Compound; Symmetry; System; Theory; Remark; Result; observed
P2 Pt1; C2/c; -; MACE-MPA-0 (machine-learned potential); -; ΔEf -0.6 eV per atom; -
Al7 Te10; R32; +1% biaxial strain in the (10-10) plane; DFT (PBEsol); doubtful: the k-points may have missed a band edge, or a crossing of bands; electron effective mass 0.66 m_0; -
O9 Te1 W2; P4/mmm; -1% biaxial strain in the (001) plane; DFT (PBEsol); -; volume per atom 13 Å3/atom; -
Al1 In1 N5 Sc3; Imm2; -; DFT (PBE); -; hole conductivity effective mass (directional harmonic mean) 0.461 m_0; -
P2 Ru2 Y1; I4/mmm; -1% uniaxial strain along [001]; DFT (PBEsol); -; calculated electronic band gap 0.0 eV; -
Hf3TiO8; P-4m2; at 8 GPa; DFT (PBEsol); -; calculated direct band gap 2.267 eV; -
B2 Mo1; P63/mmc; -; PET-OMat-S (machine-learned potential); -; volume per atom 10 Å3/atom; B2 Mo1 (P6/mmm): volume = 8.36 Å³/atom (diffraction)
Al1 O3 Sc1; R3c; -2.4% uniaxial strain along [0001]; RPBE; -; volume per atom 10 Å3/atom; unstrained Al1 O3 Sc1 (Pnma): volume = 9.30 Å³/atom (293 K, diffraction)